Simulation summary

MnFe4Co2 [Fmm2], +1.6% biaxial strain in the (001) plane | PBEsol | net magnetic moment: 2.03 μB/atom
Nb2WCrN4 [Amm2, orthorhombic] | LAK | net magnetic moment: 0.24 μB/atom
Co2GeSi [P21/m] | r2SCAN | net magnetic moment: 0.25 μB/atom
AgCrP2Se6, 2D sheet, +3.6% uniaxial strain in its plane, at right angles to a shortest lattice vector, other dimensions held | LDA | net magnetic moment: 0.30 μB/atom
Ba2CoBiO6 [I4/mmm, tetragonal] | r2SCAN | net magnetic moment: 0.00 μB/atom
MoCoSi [P-62m, hexagonal], on the lattice of MoCoGe | LDA | net magnetic moment: 0.00 μB/atom
Ag14Co2O9 [P-3, trigonal] | PBE+U | net magnetic moment: 0.26 μB/atom
Mn2Fe2PbO8 [P21/c, monoclinic] | PBE+U | net magnetic moment: 0.15 μB/atom
iridium dioxide (IrO2) [Fm-3m, cubic], on the lattice of HfO2 | LDA | net magnetic moment: 0.00 μB/atom
FeNiO2 [Fd-3m, cubic] | PBE (remark: not the ground state; doubtful) | net magnetic moment: 1.50 μB/atom
Pb2TiMnO6 [Fm-3m, cubic] | PBE (remark: not the ground state) | net magnetic moment: 0.30 μB/atom
MnZnO2 [P3m1] | PBE+U | net magnetic moment: 1.25 μB/atom
WTi3O8 [C2/m, monoclinic] | HSE06 | net magnetic moment: 0.17 μB/atom
ReAg2Cl6 [R-3], -2.4% biaxial strain in the (0001) plane | MS2 | net magnetic moment: 0.33 μB/atom
MnFeBi [P-62m, hexagonal] | LDA | net magnetic moment: 1.85 μB/atom
AgCoSn [I4/mmm] | PBEsol | net magnetic moment: 0.17 μB/atom
Cr2AlVSe6 [R3], on the lattice of Cr2AlNbSe6 | PBEsol | net magnetic moment: 0.80 μB/atom
Hf4CrN5 [I4/m, tetragonal] | r2SCAN | net magnetic moment: 0.30 μB/atom
Na5CoO4 [Pmn21, orthorhombic] | r2SCAN | net magnetic moment: 0.00 μB/atom
B20 MnSi [P213], +1% uniaxial strain along [110] | PBE | net magnetic moment: 0.49 μB/atom; vs experimental value: unstrained MnSi (B20, P213): saturation moment per atom 0.2 μB (spontaneous moment per Mn; helimagnetic in zero field)
HfTiV2O8 [Cmm2, orthorhombic], +1.2% uniaxial strain along [100] | PBE | net magnetic moment: 0.17 μB/atom
Ba2FeTaO6 [P4/mmm] | PBEsol | net magnetic moment: 0.41 μB/atom
CoNiCuSn [P21/m, monoclinic], +0.75% uniaxial strain along [001] | vdW-DF-cx | net magnetic moment: 0.31 μB/atom
CsMnP3O9 [P-6c2, hexagonal] | PBE+U | net magnetic moment: 0.00 μB/atom
SrCo2O3 [Cmmm], spins alternating (001) planes | PBE | net magnetic moment: 0.00 μB/atom
Li3MgNi4O8 [R-3m, rhombohedral] | PBE+U | net magnetic moment: 0.31 μB/atom
rutile VO2 [P42/mnm], +1.6% biaxial strain in the (100) plane | r2SCAN | net magnetic moment: 0.33 μB/atom
MnCo3 [R-3m, rhombohedral] | r2SCAN | net magnetic moment: 2.27 μB/atom; vs experimental value: Co0.75Mn0.25 (alloy, Fm-3m): saturation moment per atom 0.5 μB (magnetisation)
C15 NbCo2 [Fd-3m, cubic] | PBEsol | net magnetic moment: 0.00 μB/atom
manganese(II) sulfide (MnS) [P63/mmc, hexagonal] | r2SCAN+rVV10 | net magnetic moment: 0.00 μB/atom
Lu2Ru3Fe3Si4 [P2/m, monoclinic], on the lattice of La2Ru3Fe3Si4 | revPBE+U | net magnetic moment: 0.37 μB/atom
MnNbO2S2 [Pm], at 8 GPa | PBE | net magnetic moment: 0.50 μB/atom